Ti2TaMo3 (Cmmm), +2% uniaxial strain along [100] by r²SCAN -> lattice constant a 4.618 Å, lattice constant b 13.12 Å, lattice constant c 3.186 Å, density 9.717 g/cm³, mean distance to the nearest neighbour 2.688 Å, shortest distance from Ta to its first shell of neighbours 2.734 Å
Ge4S2SeTe (Cm) by PBEsol -> lattice constant a 7.015 Å, lattice constant b 3.915 Å, lattice constant c 12.94 Å, density 5.352 g/cm³, mean distance to the nearest neighbour 2.581 Å, β of the conventional cell 101.5 °
V4Pt (R-3m) by r²SCAN -> lattice constant a 4.231 Å, lattice constant c 13.03 Å, density 9.835 g/cm³, mean distance to the nearest neighbour 2.515 Å
MgPb3S4 (C2/m) by PBEsol -> lattice constant a 13.44 Å, lattice constant b 4.042 Å, lattice constant c 7.107 Å, density 6.780 g/cm³, mean distance to the nearest neighbour 2.738 Å, β of the conventional cell 100.8 °
Na2PtSe2 (Cmc21), +1.2% [010] uniaxial strain by HSE06 -> lattice constant a 3.699 Å, lattice constant b 10.94 Å, lattice constant c 11.31 Å, density 5.788 g/cm³, mean distance to the nearest neighbour 2.677 Å, shortest distance from Pt to its first shell of neighbours 2.470 Å
Co3Ga2Ge (Cmmm) by r²SCAN -> lattice constant a 4.045 Å, lattice constant b 12.15 Å, lattice constant c 2.858 Å, density 9.193 g/cm³, mean distance to the nearest neighbour 2.448 Å, shortest distance from Co to its first shell of neighbours 2.417 Å
cobalt distannide (CoSn2) (Fm-3m) by r²SCAN -> lattice constant a 6.139 Å, density 8.509 g/cm³, mean distance to the nearest neighbour 2.658 Å, mean distance from Sn to its 4 nearest neighbours 2.658 Å
V2Ir3Al (P4/mmm) by r²SCAN -> lattice constant a 2.802 Å, lattice constant c 10.39 Å, density 14.36 g/cm³, mean distance to the nearest neighbour 2.618 Å, mean distance from Al to its 12 nearest neighbours 2.661 Å
Pd3PtAg2S6 (P-3m1), under 16 GPa by HSE06 -> lattice constant a 6.747 Å, lattice constant c 4.847 Å, density 8.016 g/cm³, mean distance to the nearest neighbour 2.341 Å, shortest distance from S to its first shell of neighbours 2.283 Å, longest distance from S to its first shell of neighbours 2.342 Å
CdI2-type hafnium disulfide by r2SCAN+D3(BJ) -> lattice constant a 3.630 Å, lattice constant c 5.877 Å, density 6.007 g/cm³, mean distance to the nearest neighbour 2.540 Å, mean distance from S to its 3 nearest neighbours 2.540 Å [lab value: a = 3.635, c = 5.856 Å, density = 6.03 g/cm³]
Cu2GeSSe2 (Cmc21) by r²SCAN -> lattice constant a 11.58 Å, lattice constant b 6.660 Å, lattice constant c 6.350 Å, density 5.288 g/cm³, mean distance to the nearest neighbour 2.300 Å, shortest distance from Se to its first shell of neighbours 2.350 Å
In3AlS6 (Cm) by r2SCAN+D3(BJ) -> lattice constant a 6.578 Å, lattice constant b 3.760 Å, lattice constant c 18.25 Å, density 4.176 g/cm³, mean distance to the nearest neighbour 2.429 Å, β of the conventional cell 96.67 °
Mn2Fe3 (Fmmm), under 6 GPa by PBEsol -> lattice constant a 2.750 Å, lattice constant b 3.887 Å, lattice constant c 19.61 Å, density 8.794 g/cm³, mean distance to the nearest neighbour 2.369 Å, shortest distance from Mn to its first shell of neighbours 2.351 Å
BaNi3 (R-3m), +2% [0001] uniaxial strain by r²SCAN -> lattice constant a 4.077 Å, density 6.668 g/cm³, mean distance to the nearest neighbour 2.505 Å, mean transverse strain -0.159 %
BaO (P63/mmc) by r²SCAN -> lattice constant a 4.537 Å, lattice constant c 5.574 Å, density 5.124 g/cm³, mean distance to the nearest neighbour 2.620 Å, shortest distance from O to its first shell of neighbours 2.620 Å, longest distance from O to its first shell of neighbours 2.787 Å [lab value: BaO (halite, Fm-3m): density = 6.09 g/cm³ (calculated from molar volume)]
Cd4SSe3 (Pmn21), at 4.5 GPa by HSE06 -> lattice constant a 8.394 Å, lattice constant b 7.269 Å, lattice constant c 6.846 Å, density 5.713 g/cm³, mean distance to the nearest neighbour 2.530 Å, shortest distance from Cd to its first shell of neighbours 2.492 Å
PdTe5 (Cmmm), at 1.5 GPa by r2SCAN+rVV10 -> lattice constant a 4.039 Å, lattice constant b 14.24 Å, lattice constant c 5.928 Å, density 7.249 g/cm³, mean distance to the nearest neighbour 2.850 Å, mean distance from the Pd site to its 6 nearest neighbours 2.801 Å
TiTa4 (R-3m) by r²SCAN -> lattice constant a 4.661 Å, lattice constant c 14.21 Å, density 14.38 g/cm³, mean distance to the nearest neighbour 2.810 Å
CsVS2 (C2/c), -3% [010] uniaxial strain by PBEsol -> lattice constant a 7.412 Å, lattice constant b 11.89 Å, lattice constant c 5.542 Å, density 3.621 g/cm³, mean distance to the nearest neighbour 2.544 Å, shortest distance from S to its first shell of neighbours 2.221 Å
BaAs3 (C2/m), under biaxial strain of -0.8% in the (001) plane by r²SCAN -> lattice constant a 10.14 Å, lattice constant b 7.776 Å, lattice constant c 6.131 Å, density 5.409 g/cm³, mean distance to the nearest neighbour 2.653 Å, shortest distance from Ba to its first shell of neighbours 3.265 Å [lab value: BaAs3 (C2/m): a = 10.162 Å (quoted crystal data, on the paper's own axes)]
TaIr5 (Cmmm), under biaxial strain of +1.5% in the (001) plane by r²SCAN -> lattice constant a 3.941 Å, lattice constant b 11.82 Å, lattice constant c 3.843 Å, density 21.18 g/cm³, mean distance to the nearest neighbour 2.729 Å, shortest distance from Ta to its first shell of neighbours 2.745 Å
Th2N2Se (P-3m1), -2% [1-100] uniaxial strain by r²SCAN -> lattice constant a 3.989 Å, lattice constant c 7.226 Å, density 9.391 g/cm³, mean distance to the nearest neighbour 2.526 Å, shortest distance from Th to its first shell of neighbours 2.373 Å, longest distance from Th to its first shell of neighbours 2.394 Å [lab value: unstrained Th2N2Se (Ce2O2S type, P-3m1): a = 4.029, c = 7.156 Å (X-ray diffraction), density = 9.43 g/cm³ (X-ray density, X-ray diffraction)]
scandium monotelluride (ScTe) (P63/mmc), under biaxial strain of +0.8% in the (0001) plane by r²SCAN -> lattice constant a 4.164 Å, lattice constant c 13.63 Å, density 5.597 g/cm³, mean distance to the nearest neighbour 2.925 Å, shortest distance from Te to its first shell of neighbours 2.903 Å, longest distance from Te to its first shell of neighbours 2.992 Å [lab value: unstrained ScTe (P63/mmc): a = 4.097, c = 13.602 Å (293 K, diffraction); unstrained ScTe (hexagonal, P63/mmc): density = 5.65 g/cm³ (298 K)]
CsKAg2O4 (C2), under biaxial strain of -1% in the (001) plane by r²SCAN -> lattice constant a 6.902 Å, lattice constant b 9.393 Å, lattice constant c 5.825 Å, density 4.178 g/cm³, mean distance to the nearest neighbour 2.207 Å, shortest distance from Ag to its first shell of neighbours 1.993 Å